Simulation summary

formula, space group, functional, remark, result, lab value
CsNa₂Li₄B₇O₁₄, P1̄, HSE06, -, computed minimum direct energy gap 6.63 eV; bandgap calculated with spin–orbit coupling (SOC) 6.58 eV, -
K₂W₂O₇, P2₁/c, HSE06, -, computed minimum direct energy gap 4.45 eV; bandgap calculated with spin–orbit coupling (SOC) 3.80 eV; computed lowest direct energy gap with spin–orbit effects 4.42 eV, -
Cs₂TiTe₃, Cmcm, r2SCAN+rVV10, -, computed minimum direct energy gap 0.67 eV; bandgap calculated with spin–orbit coupling (SOC) 0.62 eV, -
Cs₆Br₅Cl, C2/m, HSE06, -, computed minimum direct energy gap 5.61 eV; bandgap calculated with spin–orbit coupling (SOC) 5.44 eV; computed lowest direct energy gap with spin–orbit effects 5.44 eV, -
Ca₂CrSbO₆, P2₁/m, r2SCAN+U, -, computed minimum direct energy gap 2.24 eV; bandgap calculated with spin–orbit coupling (SOC) 2.12 eV, -
MoB₂O₆, C2, HSE06, -, computed minimum direct energy gap 4.30 eV; bandgap calculated with spin–orbit coupling (SOC) 4.18 eV, -
Y₂CrS₄, Pca2₁, HSE06, -, computed minimum direct energy gap 1.32 eV, -
Sc(HCO2)3, R-3c, HSE06, -, computed minimum direct energy gap 5.56 eV; bandgap calculated with spin–orbit coupling (SOC) 5.54 eV, -
Li₃Fe₃CrO₈, C2/m, HSE06, -, computed minimum direct energy gap 2.16 eV, -
Ba2SrWN4, Pmn21, HSE06, -, computed minimum direct energy gap 2.59 eV; bandgap calculated with spin–orbit coupling (SOC) 2.41 eV; computed lowest direct energy gap with spin–orbit effects 2.59 eV, -
Cs₃K₂AgSb₂, R3̄m, HSE06, -, computed minimum direct energy gap 2.12 eV; bandgap calculated with spin–orbit coupling (SOC) 1.59 eV; computed lowest direct energy gap with spin–orbit effects 1.95 eV, -
Ba₃GeO, Pnma, HSE06, -, computed minimum direct energy gap 0.59 eV; bandgap calculated with spin–orbit coupling (SOC) 0.59 eV, "optical gap 0.58 eV (at an unstated temperature, by diffuse reflectance, on a polycrystal), band gap 0.58 eV (orthorhombic inverse perovskite, ceramic, 300 K, diffuse reflectance)"
CsLaSiO₄, P2₁/m, r²SCAN, -, computed minimum direct energy gap 5.30 eV, -
TlAgI₂, I4/mcm, GW (G0W0 from r2SCAN), -, computed minimum direct energy gap 2.71 eV; renormalisation factor Z at the valence-band maximum 0.79; quasi-particle pole strength at the conduction band bottom 0.81; bandgap calculated with spin–orbit coupling (SOC) 2.38 eV; computed lowest direct energy gap with spin–orbit effects 2.38 eV, -
Cs₂BaCdI₆, Fm3̄m, HSE06, -, computed minimum direct energy gap 3.44 eV; bandgap calculated with spin–orbit coupling (SOC) 3.21 eV; computed lowest direct energy gap with spin–orbit effects 3.21 eV, -
K₅TiCl₈, Cmmm, HSE06, -, computed minimum direct energy gap 2.91 eV, -
TbDyCl₃, C2/m, HSE06, 4f levels left out, computed minimum direct energy gap 1.36 eV, -
C6H9GdO9, P21, HSE06, -, computed minimum direct energy gap 6.42 eV, -
Mg₂CrTaO₆, P2₁/m, HSE06, -, computed minimum direct energy gap 3.94 eV; bandgap calculated with spin–orbit coupling (SOC) 3.92 eV, -
Rh₂TeSCl₂, Cm, HSE06, -, computed minimum direct energy gap 1.83 eV; bandgap calculated with spin–orbit coupling (SOC) 1.76 eV; computed lowest direct energy gap with spin–orbit effects 1.81 eV, -
Rb₂Hg₂SnBr₈, C2/m, r2SCAN+rVV10, -, computed minimum direct energy gap 1.85 eV; bandgap calculated with spin–orbit coupling (SOC) 1.63 eV, -
AuTeBr₇, P1̄, r2SCAN+rVV10, -, computed minimum direct energy gap 1.21 eV; bandgap calculated with spin–orbit coupling (SOC) 1.14 eV, -
GaSnI₂Cl, Cmcm, HSE06, -, computed minimum direct energy gap 2.51 eV; bandgap calculated with spin–orbit coupling (SOC) 2.21 eV; computed lowest direct energy gap with spin–orbit effects 2.24 eV, -
HgHfSe2, R-3m, HSE06, -, computed minimum direct energy gap 0.79 eV; bandgap calculated with spin–orbit coupling (SOC) 0.79 eV; computed lowest direct energy gap with spin–orbit effects 0.79 eV, -